DFT results

PET-OMat-S (machine-learned potential) run on Cd6S3Se2Te [Cm], -1% uniaxial strain along [100] finished: volume per atom = 28.9 A^3/atom
DFT (PBEsol) run on PbSrZr2O6 [Fm-3m] finished: volume per atom = 14.1 A^3/atom
DFT (PBEsol) run on B1 InSb, (001)-plane biaxial strain: +0.5% finished: average DOS within approximately ±0.2 eV of the Fermi level = 0.624 states/eV per atom, average v_F = 10.12 10⁵ m/s, E_strain = 0.548 meV atom⁻¹, average in-plane stress (tensile positive) = 0.621 GPa
PBE+D3(BJ) run on CdZnS2 [P3m1], (0001) in-plane biaxial strain of +2%, no out-of-plane cell relaxation finished: calculated smallest valence-to-conduction band gap at the same k-point = 1.355 eV
DFT (PBE) run on Rb3NbO8 [I-42m] (remark: doubtful) finished: directionally averaged hole effective mass (harmonic mean) = 4.581 m0
DFT (PBEsol) run on Li2RhGa [F-43m] finished: volume per atom = 13.2 A^3/atom; vs experiment: volume 13.72 Å³/atom (diffraction)
DFT-LDA run on Re4Se5Te3 [P3m1] (remark: doubtful: it includes the strain energy of another functional's geometry) finished: formation energy per atom = 0.02 eV atom⁻¹
r2SCAN meta-GGA run on ThSe2 [Pnma] finished: lattice parameter along the a axis = 7.627 Å, b = 4.459 Å, unit-cell parameter c = 9.103 Å, volumetric mass density = 8.367 g/cm³, average nearest-neighbor distance = 2.991 Å; vs experiment: a = 7.61, b = 4.42, c = 9.064 Å (diffraction, on the paper's own axes), density 8.5 g/cm³
DFT (PBEsol) run on KLaSiS4 [P2_1/m], (001)-plane biaxial strain: +1.2% finished: CBM effective mass = 1.49 m0
DFT (PBE) run on PbRu2SnO6 [R3] (remark: doubtful: it relaxed to a cell whose proportions differ from the given one's by over 8%) finished: softest optical mode frequency at q = 0 (negative if unstable) = 84.18 cm⁻¹
LDA (VWN) run on TlInSe2 [I4/mcm] finished: calculated VBM–CBM gap = 0.21 eV; vs experiment: band gap 1.22 eV (single crystal, 300 K, indirect)
DFT-LDA run on Al4Se3Te3 [P2/m], (001)-plane biaxial strain: +1% finished: calculated VBM–CBM gap = 0.00 eV
DFT (PBEsol) run on SnZrTe3 [R3m] finished: volumetric mass density = 5.386 g/cm³, average nearest-neighbor distance = 2.850 Å, lattice parameter along the a axis = 7.888 Å, unit-cell parameter c = 10.18 Å, ⟨d_NN⟩ (Te site, 3-fold coordination) = 2.872 Å
SevenNet-l3i5 (machine-learned potential) run on Cu2GaAlO4 [P-3m1], (0001)-plane biaxial strain: +2% finished: E_strain = 7.105 meV atom⁻¹, average in-plane stress (tensile positive) = 5.115 GPa
DFT (PBE) run on NaI [Fm-3m] finished: volume per atom = 34.7 A^3/atom; vs experiment: volume 33.90 Å³/atom (diffraction)
MACE-MPA-0 (machine-learned potential) run on Ta2NbVO10 [Pm], +3% uniaxial strain along [100] finished: E_strain = 4.915 meV atom⁻¹, uniaxial stress (+ tensile, − compressive) = 3.295 GPa